DFT results

VRh₂Ga (Fm3̄m) was studied in DFT (r2SCAN), where its magnetic moment equals 0.5 μ_B/atom.

Within BLYP, ZrRu₂Si (Fm3̄m) (-3% uniaxial strain along [001]) is found to have a V/N of 16 A^3/atom.

Within DFT (r2SCAN), NiPt (Pm-3m) (on the lattice of NiAl) is found to have an average nearest-neighbor distance ⟨dNN⟩ of 2.479 angstrom and an average Pt-site bond length (8 nearest neighbors) of 2.479 angstrom.

Nb₂CoIr (P4/mmm) was studied in HSE12s, where its calculated bandgap equals 0.0 eV.

KLaSn₂O₆ (C2/m) (on the lattice of KLaTi2O6) was studied in DFT (PBEsol) (remark: without LO-TO splitting), where its highest-frequency Γ mode without LO–TO splitting equals 821 cm-1.

ordered ZnS₀.₅Te₀.₅ (R3m) (+2% biaxial strain in the (10-10) plane) was studied in Stillinger-Weber (force field), where its V/N equals 25 A^3/atom.

Within PET-OMAD-S (machine-learned potential), GaAl₃P₃N (Pmm2) is found to have a lowest optical phonon frequency at Γ (imaginary shown as negative) of 90.98 cm-1.

CaInGaTe₄ (I4̄) was studied in PBEsol+SOC, where its calculated lowest direct band-gap energy E_dir equals 0.733 eV.

Bi2O2Se (I4/mmm) (-0.5% uniaxial strain along [100]) was studied in r2SCAN+D3(BJ), where its V/N equals 18 A^3/atom. Measurements on unstrained Bi2O2Se (I4/mmm) find a volume of 18.49 Å³/atom (diffraction).

Within PET-MAD-S 1.6 (machine-learned potential), Al₅AgSe₈ (F4̄3m) is found to have a formation energy from the elements of -0.9 eV atom⁻¹.

Within hybrid DFT (HSE06), CV₂ (P3̄m1) (+1% uniaxial strain along [0001]) is found to have a V/N of 11 A^3/atom. Experiment gives unstrained CV2 (Pbcn) a volume of 10.99 Å³/atom (diffraction).

CuZnGa (P6̄2m) was studied in LAK (remark: doubtful: it includes the strain energy of another functional's geometry), where its formation energy from the elements equals 0.0 eV atom⁻¹.

Within MACE-MPA-0 (machine-learned potential), BaBeAsH (P3m1) is found to have a single-crystal elastic constant C44 of 45.99 GPa, a Poisson's ratio (Hill) of 0.220, a longitudinal sound velocity vl (polycrystalline) of 4.734 km/s, a polycrystalline transverse sound velocity of 2.836 km/s and a θD^el of 351.3 K.

Within DFT (r2SCAN), Ti₄Co₃Cu (Pmmm) (+3% shear strain between [100] and [010]) (remark: doubtful) is found to have a magnetic moment of 0.2 μ_B/atom.

Within DFT (PBEsol), NbTi3C4 (Pmmm) (remark: without LO-TO splitting) is found to have a highest-frequency Γ mode without LO–TO splitting of 708 cm-1.

Within r2SCAN+rVV10, NbMo₂Se₂Te₄ (P3m1) (at 1.5 GPa) is found to have a volumetric change of -3.802 %.